Task: estimate the HSE06 on r2SCAN geometries result for an O atom (bonded to 2 In and 1 Ga; 3.91 Å from the defect) at an O vacancy holding two H (charge 0; as two H on metals; the missing O was bonded to 2 In, 1 Ga and 1 Zn; nearest metals Ga at 2.1 Å, In at 2.2 Å, Zn at 2.3 Å, In at 2.5 Å and Zn at 3.2 Å) in a-InGaZnO₄ (remark: such values missed their lab check; a learned potential made the glass; the sign means little, as η is near 1).
Answer: ¹⁷O NMR quadrupolar coupling parameter C_Q 4.09 MHz

Q: What does r2SCAN-D4//ωB97X-D3(BJ) give for dissociative ionization of gaseous RuF₂(NH₂) by electron impact to give RuF₂ + NH₂⁺ + 2 e⁻ (remark: not checked against measurements; a ground state's spin is unsure)?
A: The thermochemical threshold Eth(0 K) is 13.24 eV.

Task: estimate the r2SCAN+rVV10 result for a Ti cluster of 3 atoms on the Si(111) surface, each top Si site bearing a single CH₃ (lowest-lying isomer found, unreacted with the support) (remark: this method missed its lab check; an atom lies within the surface; includes the cost of raising sunken adatoms to the surface; rests on an intact structure that is metastable against reacting with the surface).
Answer: island binding energy per atom with respect to well-separated adatoms (> 0 if bound) -0.59 eV

Q: What does r²SCAN give for wurtzite ZnO co-doped with Li (16.7% of cation sites) and B (16.7% of cation sites) (σ = 0, Zn₃₂Li₈B₈O₄₈ SQS (one configuration), homogeneous P reversal, wurtzite → h-BN-like → inverted wurtzite) (remark: the same calculation in r2SCAN+rVV10 missed its lab check; real films switch at far lower fields)?
A: The forward intrinsic coercive field (maximum-slope estimate from the switching path) is 22.0 MV/cm and the Ec,int from the path's maximum slope, backward direction is 30.3 MV/cm.

Q: What does ωB97M-V/SMD//B3LYP-D4 give for the aqueous cleavage of the In-Sb bond of InCl2(H2O)-SbH2 (a cluster model of InSb) by OH⁻ (3 further explicit waters, etchant at 1 mol/L, hydrolysis) (remark: this method missed its lab check; the metal has fewer neighbors than in many solids, so may react far more easily than its film; the metal may hold too few waters; ωB97M-V's barriers on metals are below measured ones)?
A: The activation free energy at 25 °C (largest rise from the reactants or any earlier minimum) is 121.6 kJ/mol and the decadic logarithm of the Eyring–Polanyi rate per bond in s⁻¹ at 25 °C with etchant at 1 mol dm⁻³ is -8.5.

Task: estimate the rev-vdW-DF2 result for the reaction Al(CH3CH(CH2)CH3)(acac)* → Al(acac)* + CH3CH(CH2)CH3* on Al-terminated RuAl(100) (acac: acetylacetonate) (remark: this method puts whole depositions too far uphill).
Answer: ΔE_rxn (species adsorbed separately) 0.76 eV

Q: What does r2SCAN + Boltzmann transport with a constant mean free path give for NbPbS₂ (#194) (r2SCAN lattice parameters and atomic positions) (remark: this method missed its lab check; so anisotropic that a polycrystal's value can lie far from the mean)?
A: The ordinary Hall effect (OHE) coefficient in a weak a-axis magnetic field at 295 K (negative for electrons) is 11.2 ×10⁻¹⁰ m³/C, the ordinary Hall coefficient R0 in the low-field limit (T = 295 K, H ∥ c, negative for electrons) is 7.40 ×10⁻¹⁰ m³/C and the directionally averaged low-field Hall coefficient R0 at T = 295 K is 9.92 ×10⁻¹⁰ m³/C.

Task: estimate the optB88-vdW//r2SCAN+rVV10 result for the reaction O-H* + HfCpCl3 → O-Hf(C5H5)Cl2* + HCl (HfCpCl3 = trichloro(cyclopentadienyl)hafnium) on amorphous MoO₃ with 4.1 × 10¹⁴ OH/cm² (model of Mo native oxide) (1.46 nm² supercell) (remark: not checked against measurements; one patch of a glass that a learned potential made).
Answer: ΔE_rxn (separated reactants → adsorbed products) -0.70 eV, overall energy change of reaction from isolated reactants to isolated products -0.09 eV and gaseous product desorption energy 0.60 eV

Q: What does r²SCAN give for GaAs (F-43m) at 6.25% Se occupancy of the As site (1.4×10²¹ Se atoms per cm³) (periodic neutral impurities, r2SCAN lattice of the undoped host, spin-orbit coupling neglected) (remark: the same calculation in HSE06 missed its lab check; the sampled k-points may miss some valleys)?
A: The absorption-edge upshift ΔE (undoped host + jellium, same electron concentration n) is 0.943 eV, the optical mass of the pristine host at the same free-electron density with compensating jellium is 0.233 m_0 and the unscreened Drude plasma energy with the dopants replaced by jellium at the same free-electron density is 2.85 eV.

Task: estimate the rev-vdW-DF2 result for the reaction 3/2 [RhCl3]2(g) + 17/2 SiH3N(CH3)2(g) → Rh3Si4(s) + 17/2 HN(CH3)2(g) + 9/2 SiCl2(g) + 17/2 H2(g) (remark: this method missed its lab check, putting depositions too far uphill).
Answer: ΔEel for the reaction -9.34 eV, free energy of reaction, ΔGr, at 200 °C and a partial pressure of 1 bar for each gas -15.90 eV, free energy of reaction, ΔGr, at 300 °C and a partial pressure of 1 bar for each gas -17.25 eV and free energy of reaction, ΔGr, at 400 °C and a partial pressure of 1 bar for each gas -18.60 eV

Task: estimate the rev-vdW-DF2 result for the Langmuir–Hinshelwood step MoCl₅* + AlH₂* → MoCl₄* + AlH₂Cl* on Mo(110) (remark: this method missed its lab check; only an estimate, as no saddle converged).
Answer: barrier height from the separately adsorbed reactants 0.29 eV

Q: What does dielectric-dependent range-separated hybrid r2SCAN give for vanadium on W's site beside an adatom of H in free-standing monolayer 2H-WS2 (remark: the same atoms are lower as another defect; such values missed their lab check)?
A: The (0/-) defect level above the top of the valence band is 2.21 eV, the (0/-) defect level below the bottom of the conduction band is 0.72 eV and the absolute (0/-1) transition level (vacuum level = 0) is -4.22 eV.

Q: What does r2SCAN+rVV10 give for tetragonal (P42/nmc) Hf0.5Zr0.5O2 with La on 6.25% of the cation sites, Si on 3.12% of the cation sites and compensating vacancies on 1.56% of the O sites (stress-free, one quasi-random Zr15Hf14La2SiO63 cell)?
A: The unit-cell volume per cation site is 33.78 Å³.

Task: estimate the GGA-PBEsol result for hydrogen incorporated interstitially at the coincidence phase boundary between Si-terminated, (111)-oriented CoSi₂ and (0001)-oriented ruthenium (one solute per 0.86 nm² of interface, lattice-matched at 7:13 surface cells with a 5.2° twist, mismatch strain of 2% and 2% taken up by Ru) (remark: the same calculation in r2SCAN missed its lab check; an idealized interface, with no sites tried inside the Ru; the conductor would break within itself first).
Answer: Rice-Wang strengthening energy per solute atom (positive = strengthening, negative = embrittling), solute remaining on the CoSi₂ surface -0.39 eV

Measurements on Ti2O3 (R-3c) find a volume of 10.53 Å³/atom (diffraction).
Q: What does rev-vdW-DF2 give for Th2S3-type Ti₂O₃ (#62)?
A: The average volume per atom is 9.0 Å³ per atom.

Q: What does r²SCAN give for Ca3Pd (Pnma) (r2SCAN structure, axes c < a < b)?
A: The ballistic conductance per unit area across the (001) plane is 0.302 ×10¹⁵ S/m², the ballistic conductance per unit area across the (100) plane is 0.279 ×10¹⁵ S/m², the ballistic conductance per unit area across the (010) plane is 0.231 ×10¹⁵ S/m², the ballistic conductance per unit area across the (110) plane is 0.267 ×10¹⁵ S/m², the ballistic conductance per unit area across the (101) plane is 0.282 ×10¹⁵ S/m² and the ballistic conductance per unit area across the (011) plane is 0.283 ×10¹⁵ S/m².

Task: estimate the r2SCAN+rVV10 result for the reaction O-H* + Ru(EtCp)(dmpd) → O-Ru(EtCp)* + Hdmpd (Ru(EtCp)(dmpd) = (2,4-dimethylpentadienyl)(ethylcyclopentadienyl)ruthenium) at a full inhibitor layer of butylphosphonic acid (bound by BuPO3H2 + OH* → PC4H10O3* + H2O; 3.4 per nm²), less one molecule per cell, on a-SiO₂ slab with 4.1 surface OH per nm² (1.45 nm² supercell) (remark: not checked against measurements; one patch of a glass that a learned potential made; the slab has a lower form).
Answer: ΔE_rxn (separated reactants → adsorbed products) 0.71 eV and overall energy change of reaction from isolated reactants to isolated products 0.94 eV

Task: estimate the optB88-vdW//rev-vdW-DF2 result for the reaction Ti(N(CH3)2)2NCl* → Ti(N(CH3)2)2Cl* + N* on N/Ti-terminated TiN(100) (remark: the same calculation in rev-vdW-DF2 missed its lab check).
Answer: ETS − EIS, with the adsorbed reactant as initial state 3.03 eV

Q: What does scalar-relativistic MP2 give for an isolated neutral Rb–Mo atom pair (lowest-energy state found, classical scattering from the repulsive branch, as a function of c.m. collision energy) (remark: not checked against measurements; less sure, as one determinant describes the pair poorly)?
A: The momentum-transport cross section for collisions at 100 eV is 4.88 Å², the momentum-transport cross section for collisions at 300 eV is 3.07 Å², the momentum-transport cross section for collisions at 1000 eV is 1.65 Å² and the momentum-transport cross section for collisions at 3000 eV is 0.854 Å².

Task: estimate the PBE0-D3(BJ) result for gaseous [Al(NHMe)3]2.
Answer: molecular dipole 0.72 D, HOMO level -5.87 eV, calculated HOMO-LUMO energy gap 5.51 eV, ZPVE 864.7 kJ/mol, standard-state entropy at 298 K 661 J/(mol K) and calculated harmonic wavenumber of the strongest IR absorption band 2981 cm⁻¹

Task: estimate the ωB97M-V//ωB97X-D3(BJ) result for the gas-phase silylation IrCp(CO)2 + SiH4 → Ir(SiH3)(CO)2 + CpH (remark: not checked against measurements; a lower saddle may exist).
Answer: singlet TS enthalpy at 298 K with respect to the isolated reactants (step 2 of 2) 119.9 kJ/mol

Task: estimate the r²SCAN result for an O vacancy in the interfacial region of orthorhombic Hf₀.₅Zr₀.₅O₂(100) on amorphous SiO₂ (1.8 Å into the amorphous SiO2 from interface 1, total charge 0, reaction: Si-Si + a free H atom → Si• + H-Si, or a bridge of H) (remark: one path at one site in one model; an end point may not be fully relaxed; may include a change elsewhere in the stack; more than one step, with one saddle converged; the path dips below its end; not checked against measurements).
Answer: activation energy of the reverse reaction 0.48 eV

Q: What does r2SCAN+rVV10 give for HNMe2 adsorbed on hydroxylated monoclinic ZrO2(-111), with 4.5 bridging OH per nm² (coverage 0.75 per nm², intact)?
A: The surface preparation energy (distortion to the adsorption geometry) is 0.17 eV, the E(adsorbate in adsorbed geometry) − E(relaxed free adsorbate) is 0.03 eV, the interaction energy of the strained adsorbate and surface in the distortion/interaction analysis is -1.57 eV and the nonlocal dispersion contribution to the adsorption energy is -0.33 eV.

Q: What does r²SCAN give for an In atom (bonded to 5 O; 3.39 Å from the defect) at an O vacancy holding one H (charge -1; as H on metal; the missing O was bonded to 1 In and 2 Ga; nearest metals Ga at 1.4 Å, In at 1.9 Å, Ga at 2.1 Å, In at 3.4 Å and Ga at 3.5 Å) in amorphous In-Ga-Zn-O (In:Ga:Zn = 1:4:1) (remark: not checked against measurements; a learned potential made the glass; metals trap two of the electrons, and in HSE06 such forms are almost never as stable as charge +1; without the cell's charged background, about 0.2 eV higher per unit of positive charge; with the core hole its sign may differ)?
A: The ΔEB(In 1s, initial state) with respect to the pristine-film In average is 0.11 eV and the change in the atom's initial-state In 1s binding energy on introducing the defect is -0.25 eV.

Task: estimate the r2SCAN ΔSCF result for a F_O center in cubic Sc₂O₃ (charge -1, atom: Sc with 5 O at 2.04 to 2.26 Å and 1 F at 2.60 Å, 2.6 Å from the defect) (remark: such values missed their lab check, which had only other elements).
Answer: scandium 2p core-electron binding energy minus its value at the same site in the defect-free lattice -2.37 eV, ΔEB(Sc 2p) relative to the perfect-crystal Sc site average -2.40 eV, Sc 2p BE shift due to initial-state effects, relative to the same lattice site in the pristine bulk -1.16 eV and screening contribution to the Sc 2p binding-energy shift with respect to the corresponding site in the pristine crystal -1.21 eV

Q: What does B3LYP-D4/C-PCM give for the second intermediate in the aqueous oxidation of the Si-Si bond of Si(SiH3)3-SiH3 (a cluster model of silicon) by HO2⁻ (3 further explicit waters, etchant at 1 mol/L, multistep oxidation; at this point: with the bond broken and nothing in its place)?
A: The interatomic distance r(Si-Si) for the bond to the departing group is 4.184 Å.

Task: estimate the transition-state theory on ωB97M-V//PBE0-D3(BJ) result for the gas-phase reaction HfEt(OMe)3 → HfH(OMe)3 + C2H4 (remark: not checked against measurements).
Answer: log10 k∞ (s⁻¹) at 200 °C -3.9, log10 k∞ (s⁻¹) at 300 °C -1.0 and log10 k∞ (s⁻¹) at 400 °C 1.2

Task: estimate the r²SCAN result for Co diffusion via vacancies in Ti₂CN (#141) (ordered-alloy cell, substitutional defect at Ti as a complex with a Ti monovacancy) (remark: this method missed its lab check).
Answer: Q at fixed vacancy concentration 3.53 eV

Q: What does RPBE give for Pt on Rh's site in Rh (Fm-3m) (remark: the same calculation in PBEsol missed its lab check)?
A: The isotropic elastic dipole (positive for lattice expansion) is 2.3 eV.

Task: estimate the binary-encounter-Bethe (BEB) theory on Hartree-Fock orbitals with an ωB97M-V threshold result for gaseous HfBr2 (name: hafnium dibromide) (remark: not checked against measurements; Hartree-Fock's electronic state may differ from DFT's; spin-contaminated).
Answer: total electron ionization cross section at 70 eV 12.7 Å², total electron ionization cross section at 100 eV 11.8 Å², total electron ionization cross section at 200 eV 8.82 Å², total electron ionization cross section at 500 eV 4.95 Å² and total electron ionization cross section at 1000 eV 2.95 Å²

Task: estimate the PBE0-D3(BJ)/SMD//B3LYP-D4 result for the reaction Si(OH)₂(CH₃)(OSi(OH)₃) + HF → SiF(OH)₂(CH₃) + Si(OH)₄ in aqueous solution (1 mol dm⁻³ in pure water, undissociated forms, no explicit solvent) (remark: checked against only a few measurements; the continuum hydrates HF too weakly).
Answer: Gibbs free energy change for the reaction at 25 °C -32.9 kJ/mol

Task: estimate the rev-vdW-DF2 result for MoBr adspecies on the Si termination of tetragonal MoSi₂(112) (remark: this method missed its lab check).
Answer: formation energy with Mo(s), HBr(g) and H₂(g) as reference states -1.55 eV